Crystal  Space group  Case  Method  Remark  Result  measured
C4H8N12Se6  P21/c  -  HSEsol+SOC  doubtful: the gap is so narrow that the bands may be inverted  hole eff. mass (directional harmonic avg.) 0.837 mₑ  -
Al4 Mo1 Pt2  R-3m  lattice parameters set to CrPt2Al4 values  DFT-HSE06  -  average DOS within approximately ±0.4 eV of the Fermi level 0.498 states/eV per atom  -
Fe2AlB2  Cmmm  +5.4% shear strain between [100] and [001]  DFT-r2SCAN  -  net magnetic moment μ 0.6 μ_B/atom  unstrained Fe2AlB2 (orthorhombic Fe2AlB2 type, Cmmm): saturation moment per atom 0.5 μB (powder, SQUID magnetometry)
Br1 Cl3 Cs2 Yb1  Cmmm  -  DFT-PBEsol  -  Hill shear modulus 9.44 GPa; E_Hill 24.56 GPa; highest zone-center phonon frequency of the computed cell 281.2 cm-1; energy relative to the Immm ordering -30.93 meV/atom; Poisson's ratio (Voigt–Reuss–Hill average) 0.301; longitudinal sound speed in the polycrystalline material 2.783 km s⁻¹  -
Se1 Te1  F-43m  -  DFT-PBEsol  -  formation energy 0.5 eV atom⁻¹  -
At2 Cl1 La1  R3m  -  M11  -  calculated minimum direct energy gap 7.580 eV  -
Au2 C1 Zr2  R-3m  lattice parameters set to Ti2Au2C values  DFT-HSE06  -  second-order elastic constant C33 479.6 GPa; second-order elastic constant C44 117.9 GPa; Poisson's ratio (Voigt–Reuss–Hill average) 0.345; longitudinal sound speed in the polycrystalline material 5.453 km s⁻¹; transverse sound velocity vt of the polycrystalline aggregate 2.650 km s⁻¹; Debye temperature ΘD from the average sound velocity 362.7 K  -
AuCu3-type PuAl3  -  under biaxial strain of +4.5% in the (001) plane, other dimensions fixed  DFT-HSE06  doubtful: the cells may be in different spin or electronic states, so their differences needn't come from the stated change  average DOS within approximately ±0.4 eV of the Fermi level 0.331 states/eV per atom  -
K2 O6 Ta1 Zr1  Fm-3m  -  rSCAN  -  average DOS within approximately ±0.2 eV of the Fermi level 0.520 states/eV per atom  -
Al1 Cs1 Hg2 Te4  I222  -  PBEsol+D3(BJ)  doubtful: it relaxed to a cell whose proportions differ from the given one's by over 8%  hole eff. mass (directional harmonic avg.) 0.449 mₑ  -
zincblende beryllium telluride  -  +0.8% biaxial strain parallel to (111)  mBJ  -  electron effective mass 0.41 mₑ  -
WRh2Al  P4/mmm  -  mTASK  -  average DOS within approximately ±0.2 eV of the Fermi level 0.243 states/eV per atom; average Fermi velocity 7.430 10⁵ m/s  -
C6 Si4 V1 W1  P3m1  -  SevenNet-0 (machine-learned potential)  -  incompressibility 210 GPa  -
CsCl-type RhIn  Pm-3m  +1% [111] uniaxial strain  SevenNet-l3i5 (machine-learned potential)  -  strain energy per atom 0.643 meV/atom; uniaxial stress (tension positive) 1.184 GPa  -
Mg2Si  Fm-3m  +2.4% uniaxial strain along [111]  HSE06@PBE  -  calculated Eg 0.5 eV  unstrained Mg2Si (cubic, Fm-3m): band gap 0.77 eV
Hf1 Ir2 Sc1  P42/mmc  -  DFT-HSE06  -  calculated Eg 0.0 eV  -
2H-YCuO2  -  under biaxial strain of -4.5% in the (0001) plane, other dimensions fixed  vdW-DF-cx  doubtful  hole eff. mass (directional harmonic avg.) 6.888 mₑ  -
Cd1 S3 Te2 Zn4  Imm2  -  DFT-r2SCAN  -  hole eff. mass (directional harmonic avg.) 0.534 mₑ  -
Mg1 Mn1 Sn1  P4/nmm  ferromagnetic (001) planes stacked antiferromagnetically  v2-sregTM  -  net magnetic moment μ 0.0 μ_B/atom  -
C14H12O8S4  P-1  +1% biaxial strain in the (001) plane  rVV10  -  hole eff. mass (directional harmonic avg.) 2.167 mₑ  -
Fe1 Pt4 Zn1  P4/mmm  -1.5% biaxial strain parallel to (001)  AM05  -  average DOS within approximately ±0.2 eV of the Fermi level 0.593 states/eV per atom; spin polarisation of the electronic states near the Fermi level -15.92 %; largest local magnetic moment (spin contribution) 2.896 μB  -
As1 Cr2 Te6  P-31m  -  DFT (LDA)  -  net magnetic moment μ 0.5 μ_B/atom  -
Ge3 Ta2 Zr2  C2/m  -  r2SCAN-L  doubtful: it includes the strain energy of another functional's geometry  formation energy -0.4 eV atom⁻¹  -
Ag2 Pd3  P4/mmm  +2% biaxial strain parallel to (001)  DFT-r2SCAN  -  out-of-plane strain ε⊥ for the (001) orientation -3.024 %  -
copper niobate  P42/mnm  -  CHGNet 0.3.0 (machine-learned potential)  -  atomic volume 12 Å3/atom  CuNb2O6 (Pbcn): volume 11.26 Å³/atom (diffraction)
In4 Se4 Sn1  Pa-3  -  BEEF-vdW  -  electron effective mass 0.10 mₑ  -
Pd3Ag2Pb  Cmmm  -  DFT-PBEsol  -  lowest ω_opt(Γ) (< 0 if imaginary) 76.67 cm-1  -
Ga2 In1 N6 Sc3  Amm2  -  DFT-r2SCAN  -  electron effective mass 0.13 mₑ  -
Pt2 S2 Se4 Ti1  Cm  lattice parameters set to ZrPt2S2Se4 values  rev-vdW-DF2  -  hole eff. mass (directional harmonic avg.) 0.643 mₑ  -
C2H3P  Cmc21  -  rVV10  -  hole eff. mass (directional harmonic avg.) 2.227 mₑ  -
N5 Ta2 W3  Amm2  +2% biaxial strain parallel to (001)  DFT-PBEsol  -  average DOS within approximately ±0.2 eV of the Fermi level 0.422 states/eV per atom; strain energy per atom 19.80 meV/atom; mean in-plane stress σ∥ (positive = tensile) 14.85 GPa  -
Ag3 Co1 Ni4  P4mm  +1.5% biaxial strain parallel to (100)  EAM (force field)  -  atomic volume 14 Å3/atom  -